DFT results

hcp scandium
functional: vdW-DF3-opt2
longitudinal speed of sound: 5.71 km/s
transverse speed of sound: 3.28 km/s
Debye temperature: 377 K
observed: longitudinal speed of sound 5.57 km/s (polycrystal, transducer transit time), transverse speed of sound 3.07 km/s (polycrystal, transducer transit time), Debye temperature 359 K

CuCrO2 [R-3m]
functional: vdW-DF2
isotropic shear modulus: 54.6 GPa
isotropic Young's modulus: 145 GPa
isotropic Poisson's ratio: 0.326
elastic constant C11: 197 GPa
elastic constant C12: 64.7 GPa
elastic constant C13: 108 GPa
observed: C11 242 GPa (experimental value quoted from Aktas et al.)

AlB2-type zirconium boride [No. 191]
functional: vdW-DF2
bulk modulus: 217 GPa
observed: bulk modulus 240.1 GPa (single crystal, 300 K, rectangular parallelepiped resonance)

TlInP$_2$Se$_6$ [No. 2]
functional: r²SCAN0
volume: 28.1 Å³/atom
observed: volume 26.06 Å³/atom (175 K, diffraction)

Ag$_2$PdO$_2$ [No. 71]
functional: optB86b-vdW
lattice constant a: 3.005 Å
lattice constant b: 4.553 Å
lattice constant c: 9.968 Å
observed: a = 3.008 Å (X-ray powder diffraction, on the paper's own axes)

NASICON-type RbTi$_2$(PO$_4$)$_3$
functional: PBE+D3, Reuss's bound, as under hydrostatic pressure
bulk modulus: 113 GPa
observed: bulk modulus 104 GPa (R-3c, single crystal, high-pressure single-crystal XRD)

zinc indium telluride [No. 82]
functional: HSE06
calculated least direct gap: 1.71 eV
observed: smallest direct gap 1.87 eV (reflectivity)

caustic potash [No. 14]
functional: PBE+D3
calculated band gap: 3.93 eV

Zr$_5$Ge$_3$ [No. 193]
functional: B3LYP
lattice constant a: 8.146 Å
lattice constant c: 5.646 Å
observed: a = 8.029, c = 5.594 Å (D8_8)

scheelite-type barium tungsten oxide [No. 88]
functional: BLYP
highest phonon at Γ with LO-TO splitting: 887 cm⁻¹

aluminium tungstate [No. 60]
functional: RPBE
elastic constant C33: 135 GPa
elastic constant C44: 46.7 GPa
elastic constant C66: 36.8 GPa

yttrium nickel borocarbide [No. 139]
functional: PBE0
isotropic shear modulus: 77.4 GPa
isotropic Young's modulus: 205 GPa
isotropic Poisson's ratio: 0.325
elastic constant C11: 295 GPa
elastic constant C12: 150 GPa
elastic constant C13: 154 GPa
observed: C11 294 GPa (300 K, ultrasound), C12 157 GPa (single crystal, 300 K, resonant ultrasound spectroscopy), C13 125 GPa (single crystal, 300 K, resonant ultrasound spectroscopy)

spinel cadmium dichromium tetraoxide
functional: r²SCANh
calculated band gap: 3.51 eV

Zn2PN3 [Cmc21]
functional: vdW-DF-cx
volume: 10.5 Å³/atom

TbB4 [P4/mbm]
functional: rev-vdW-DF2
bulk modulus: 184 GPa
observed: bulk modulus 176.1 GPa (powder, 295 K, diamond-cell XRD to 10 GPa)

calcium metavanadate [No. 12]
functional: r2SCAN
remark: of the electrons alone, at long wavelengths
refractive index: 1.93
birefringence: 0.249

CaFeSi2O6 [C2/c]
functional: PBEsol
static dielectric constant: 11.2
observed: static permittivity 8.99 (hedenbergite, diopside type)

Rb$_3$Ta$_2$AsS$_{11}$ [No. 9]
functional: r2SCAN
volume: 27.1 Å³/atom
observed: volume 25.67 Å³/atom (100 K, diffraction)

helvite (Be$_3$Mn$_4$Si$_3$O$_{12}$S)
functional: rev-vdW-DF2
lattice constant a: 8.267 Å
observed: a = 8.291 Å (helvine)

BGSe [No. 7], cell and ions relaxed in r2SCAN+rVV10
functional: CAM-B3LYP
calculated band gap: 5.14 eV
observed: band gap 2.64 eV

ytterbium monophosphide [No. 225]
functional: r²SCAN+D3
volume: 21.6 Å³/atom
observed: volume 21.39 Å³/atom (diffraction)

α-BiB3O6 [C2]
functional: r²SCAN+D3
formation energy: -2.31 eV/atom

sphalerite-type cadmium(II) telluride
functional: B3LYP
isotropic shear modulus: 14.9 GPa
isotropic Young's modulus: 39.0 GPa
isotropic Poisson's ratio: 0.309
elastic constant C11: 46.6 GPa
elastic constant C12: 27.9 GPa
elastic constant C13: 27.9 GPa
observed: shear modulus 14.2 GPa, Young's modulus 37 GPa (zincblende), Poisson's ratio 0.4, C11 53.8 GPa (zinc blende, 298 K), C12 36.81 GPa (zincblende, 298 K)

BaGa$_2$Si$_2$O$_8$ [No. 15]
functional: RPBE
formation energy: -2.40 eV/atom

demicheleite-(Cl) (BiSCl) [Pnma]
functional: HSE06
remark: it relaxed far from the starting structure
calculated least direct gap: 2.72 eV
observed: band gap 1.89 eV (SbSI type)

inverse Heusler Fe$_2$CoGa
functional: AM05
spin moment of Fe: 2.54 μB
spin moment of Co: 1.04 μB

BaIn$_2$O$_4$ [No. 14]
functional: optB86b-vdW
lattice constant a: 10.436 Å
lattice constant b: 5.868 Å
lattice constant c: 14.502 Å
cell angle β: 109.85 degrees

Tl$_4$Ta$_2$S$_{11}$ [No. 2]
functional: PBEsol
volume: 25.1 Å³/atom
observed: volume 25.74 Å³/atom (diffraction)

α-trimagnesium diantimonide
functional: BLYP
volume: 27.8 Å³/atom
observed: volume 26.18 Å³/atom (diffraction)

CsGdCdSe$_3$ [No. 63]
functional: B3LYP
volume: 35.0 Å³/atom
observed: volume 31.48 Å³/atom (153 K, diffraction)

trinickel silicide [No. 221]
functional: HSE06+D3
net magnetic moment: 0.04 μB/atom

marcasite-type ruthenium diantimonide
functional: HSEsol
calculated least direct gap: 0.91 eV
observed: smallest direct gap 0.79 eV (orthorhombic marcasite-type, single crystal, along c, infrared reflectivity)